Simulation summary

Within DFT-PBEsol, Ni$_{4}$ZrCe [F$\bar{4}$3m, no. 216] (under biaxial strain of -2% in the (001) plane) is found to have a calculated bandgap of 0.00 eV. Within MACE-MPA-0 (machine-learned potential), theta-aluminum oxide (ε_[001] = +1.2%, uniaxial) is found to have an average volume per atom of 9.7 Å3/atom. Experiment gives unstrained Al2O3 (C2/m) a volume of 9.37 Å³/atom (diffraction). Within rSCAN, C [Ia-3] (-2.4% biaxial strain in the (110) plane) is found to have a calculated bandgap of 2.49 eV. Experimentally, C (diamond, Fd-3m) has a band gap of 5.47 eV (undoped). Sn$_{2}$CuAu [Imm2, no. 44] was studied in DFT-PBEsol, where its maximum distance from Au to its first-shell neighbors equals 2.915 Å. Na2PbCuBr6 [Fm-3m] was studied in DFT-PBEsol, where its formation energy per atom equals -0.95 eV atom⁻¹. Within PET-OMAD-S (machine-learned potential), Ti$_{2}$PbSrO$_{6}$ [P4/mmm, no. 123] (under biaxial strain of -1.2% in the (001) plane) is found to have an average volume per atom of 11.7 Å3/atom. Nb$_{3}$ZrSi$_{4}$ [Pm, no. 6] (under 2 GPa) was studied in DFT (LDA), where its N(E) within ~0.2 eV of E$_{F}$ equals 0.530 states/eV per atom. Within MS2, VNbO4 [I41md] is found to have a maximum site-projected spin moment of 1.771 μ_B. Within DFT-r2SCAN, BaSrNiF6 [Aea2] is found to have a maximum site-projected spin moment of 1.750 μ_B. hexagonal zinc sulphide (ε_[11$\bar{2}$0] = -2%, uniaxial) was studied in Stillinger-Weber (force field), where its average volume per atom equals 19.7 Å3/atom. Experimentally, unstrained ZnS (P63mc) has a volume of 19.81 Å³/atom (diffraction). Within GFN1-xTB (tight binding), 14H-silicon carbide (ε_[1$\bar{1}$00] = -1.6%, uniaxial) is found to have a hole effective mass (harmonic mean over directions) of 1.098 m0. In the lab, unstrained SiC (phase not stated) shows a hole mass of 1 m_e. Within DFT-r2SCAN, PdFeAs$_{2}$Se$_{2}$ [P2$_{1}$, no. 4] (under 10 GPa) is found to have a calculated lowest direct bandgap of 0.774 eV.